Computed values

[DFT-r2SCAN] Zr3Cr8Al (P3m1): a = 4.987 Å, c = 8.018 Å
[DFT-r2SCAN] tetragonal Ca2GaBi4 (I4/mmm): a = 6.716 Å, c = 9.646 Å
[DFT-HSE06] triclinic CsPH (P1): a = 5.565 Å, lattice constant b = 6.578 Å, c = 6.570 Å
[DFT-HSE06] half-Heusler TiPtGe: a = 5.930 Å, crystallographic density Dx = 10.05 g/cm³, mean nearest-neighbor separation = 2.568 Å, avg. distance from Pt to its 8 NNs = 2.568 Å; vs measured: a = 5.935 Å (powder, diffraction)
[DFT-PBEsol] ordered HfS1.75Se0.25, two-dimensional (2D) nanosheet: a = 3.612 Å, lattice constant b = 12.50 Å, thickness d from the bottommost to the topmost atom = 3.107 Å
[DFT-r2SCAN] orthorhombic YHfCu10 (Pmmm): a = 4.038 Å, lattice constant b = 4.906 Å, c = 8.488 Å
[DFT-PBEsol] tetragonal Hg2SnGeAs4 (I-4): a = 6.040 Å, c = 11.67 Å
[DFT-r2SCAN] NbRh5Si (P4/mmm), Ir substituting for Rh (11-fold site), 1 in 20: a = 3.922 Å, c = 6.592 Å, mean distance between the dopant and its 11 nearest neighbours = 2.692 Å, volumetric strain based on volume per atom = 0.142 %
[rev-vdW-DF2] triclinic H3CdSBr3 (P1): a = 4.512 Å, lattice constant b = 6.244 Å, c = 6.601 Å, crystallographic density Dx = 3.471 g/cm³, mean nearest-neighbor separation = 1.934 Å, avg. distance from S to its 3 NNs = 1.407 Å
[DFT-r2SCAN] D019 WIr3 (P63/mmc), Zr substituting for W, 1 in 6: a = 5.527 Å, c = 4.417 Å, mean distance between the dopant and its 12 nearest neighbours = 2.784 Å, volumetric strain based on volume per atom = 1.144 %
[r²SCAN+rVV10] hexagonal GeSb4Te7 (P-3m1), Nb substituting for Sb (site 2 of 2), 1 in 16: a = 4.265 Å, c = 23.99 Å, mean distance between the dopant and its 6 nearest neighbours = 2.881 Å, volumetric strain based on volume per atom = -0.758 %
[DFT-r2SCAN] orthorhombic Co2NiCuAl4 (Pmm2): a = 2.826 Å, lattice constant b = 4.070 Å, c = 8.179 Å
[DFT-HSE06] trigonal ScAgTe2 (P-3m1), Se at the Te position, 25% Se doping: a = 4.123 Å, c = 6.897 Å, mean distance between the dopant and its 6 nearest neighbours = 2.878 Å, volumetric strain based on volume per atom = -4.287 %
[r²SCAN+D3(BJ)] Zr2TaNbTe8 (P-3m1): a = 3.832 Å, c = 27.09 Å
[DFT-r2SCAN] ferroelectric LN, Y at the Nb position, substitution level 1/8: a = 5.200 Å, c = 14.12 Å, mean distance between the dopant and its 6 nearest neighbours = 2.228 Å, volumetric strain based on volume per atom = 3.155 %
[DFT-r2SCAN] NiO2, N substituting for O in a sheet, 1 in 24: a = 2.781 Å, thickness d from the bottommost to the topmost atom = 1.896 Å, mean distance between the dopant and its 3 nearest neighbours = 1.814 Å, relative variation of the area per atom = 0.513 %